1. Ta3AsS6 (P63): DFT-r2SCAN calculated minimum direct band gap 0.29 eV
2. Bi2ZnCl4 (R-3c): DFT-HSE06 calculated minimum direct band gap 2.05 eV, calculated band gap including spin-orbit coupling 1.56 eV
3. Nd2GaIrO6 (P21/c): DFT-HSE06 (remark: 4f levels left out) calculated minimum direct band gap 3.26 eV, calculated band gap including spin-orbit coupling 3.09 eV
4. CuTaO3 (C2/m): DFT-r2SCAN calculated minimum direct band gap 1.83 eV [expt.: CuTaO3 (R-3c): band gap 2.23 eV (powder, diffuse reflectance)]